Simulation summary

Within DFT-r2SCAN, tetragonal InPt2Ba5 (I4/mcm, no. 140) is found to have a shear modulus of 10 GPa and a Young's modulus E of 27 GPa.
orthorhombic Ta2Ti22O49 (Pmm2, no. 25) (element: O) was studied in r²SCAN, initial state alone, where its average O 1s binding energy in the initial-state approximation equals 527.82 eV and its maximum O 1s BE difference between sites (initial-state estimate) equals 0.85 eV.
pyrochlore Lu2Ge2O7 was studied in DFT-HSE06, where its ε_∞ equals 3.90, its wavenumber of the lowest optical phonon at the Γ point equals 50 cm⁻¹ and its maximum zone-center phonon frequency with LO-TO splitting equals 790 cm⁻¹.
Ca3Zn3Te2O12 (Ia-3d) was studied in r²SCAN+rVV10, where its magnetic moment per atom equals 0.00 μ_B/atom.
Within r²SCAN+rVV10, CsRbSn2I4Br2 (Pmc21) is found to have a magnetic moment per atom of 0.00 μ_B/atom.
tetragonal ZnYAsO (P4/nmm, no. 129) was studied in DFT-r2SCAN, where its atomic volume equals 17.2 Å^3/atom.
Within DFT-r2SCAN, H_i in orthorhombic AlPmO3 (Pnma, no. 62) (remark: 4f moments left out) is found to have a binding energy of a single interstitial H atom of -3.63 eV, a lattice volume expansion due to a single hydrogen interstitial of 3.9 Å3 and a ΔM_tot of the cell on adding one H atom of 1 Bohr magnetons.
trigonal K3Ba70B24O72P23 (P-3m1, no. 164) was studied in DFT-r2SCAN, where its E_form equals -2.46 eV/atom.
Within DFT-r2SCAN, hexagonal Nb2Ti2HfC4As (P6_3/mmc, no. 194) (rich: C) is found to have a surface formation energy of the most favourable termination of the easiest face at the C-rich extreme of 1.19 J/m^2 and a C-rich-limit work function ϕ of the energetically favoured termination of the easiest-to-form face of 5.53 eV.
The (01-11) surface plane of anti-CdI2-type Ta2C was studied in DFT-r2SCAN, where its surface energy per unit area equals 2.68 J/m^2.
tetragonal WTa5Sb2 (P4/mmm, no. 123) was studied in DFT-r2SCAN, where its density equals 15.01 g/cm³, its formation energy with respect to competing phases equals 197 meV atom⁻¹, its cohesion energy equals 6.57 eV/atom and its total density of states (TDOS) at E_F equals 0.59 per eV per atom.
Interstitial H in YScMg14 (Amm2) was studied in DFT-r2SCAN, where its binding energy of a single interstitial H atom equals 0.48 eV, its lattice volume expansion due to a single hydrogen interstitial equals 1.6 Å3 and its ΔM_tot of the cell on adding one H atom equals 0.00 Bohr magnetons.
Within DFT-r2SCAN, the (010) surface plane of orthorhombic GaEu3O (Imma, no. 74) is found to have a work function φ of 2.76 eV.
Within DFT-r2SCAN, neutral v_Te in triclinic Mo3Na2Te4 (P-1, no. 2) is found to have a net moment change per monovacancy (ΔM_vac) of 0.00 Bohr magnetons.
monoclinic VUAgO6 (P2_1/c, no. 14) was studied in DFT-r2SCAN, where its atomic volume equals 14.6 Å^3/atom. In experiments on it, the volume is 14.01 Å³/atom (diffraction).
Within band alignment in G0W0 (on r²SCAN's bands), the (001) surface plane of monoclinic Bi3Li2RbSe6 (C2/m, no. 12) (remark: about 2.1 eV more on a face of like energy) is found to have an IP (G0W0) of 3.12 eV and an electron affinity χ at the G_0W_0 level of 1.17 eV.
Cs2Cu2SnSe2S2 (C2/c) was studied in r²SCAN+rVV10, where its bulk modulus B_0 equals 18 GPa.
Within RPBE, the (112) surface plane of tetragonal SnNi6Sb (P4/mmm, no. 123) is found to have a H adsorption energy (RPBE) of -0.66 eV, a Cl adsorption energy (RPBE) of -0.96 eV and a ΔE_H* − ΔE_Cl* (RPBE) of 0.30 eV.
Within DFT-r2SCAN, cubic Ga6In6IrLa4 (Im-3m, no. 229) is found to have an E_form of -0.60 eV/atom.
Within DFT-r2SCAN, the (101) surface plane of tetragonal Ni2As (P4/nmm, no. 129) (non-spin-polarized) is found to have a surface energy per unit area of 0.69 J/m^2.
Within DFT-r2SCAN, RhPO4 (Imma) is found to have a density of 4.48 g/cm³, a formation energy with respect to competing phases of -28 meV atom⁻¹ and a cohesion energy of 5.09 eV/atom.
Within derived from HSE06, and from the study of doping limits (r²SCAN, against HSE06's band edges), monoclinic Mg6Se5S (C2/m, no. 12) is found to have a separation of the n-type and p-type Fermi-level pinning energies of 3.01 eV.
Within r²SCAN+rVV10, monoclinic As2Se3 (C2/m, no. 12) is found to have an E_form of -0.12 eV/atom. Experimentally, As2Se3 (phase not stated) has a formation enthalpy of -103 kJ/mol (single crystal, 298.15 K, uncertainty 21 kJ/mol, direct synthesis calorimetry).
Within RPA, on RPBE's structures, the (0001) surface plane of rhombohedral GaNi2Ge3 (R3m, no. 160) (sites: 2) is found to have a ΔE_ads of CO at the RPA level of -0.11 eV.